PBE+D3(BJ) gives AgCuN (#194) a volume of 12.8 Å³/atom.

EAM (force field) predicts that elemental iron (#139) (remark: doubtful) has a volume of 11.9 Å³/atom. Experimentally, Fe (Im-3m) has a volume of 11.77 Å³/atom (300 K, diffraction).

SevenNet-0 (machine-learned potential) predicts that SnSiGe2 (Pm) (+0.75% biaxial strain in the (100) plane) has a volume of 25.7 Å³/atom.

DFT (LDA) gives GeSSe (#156) (+0.5% uniaxial strain along [1-100]) a volume of 20.0 Å³/atom.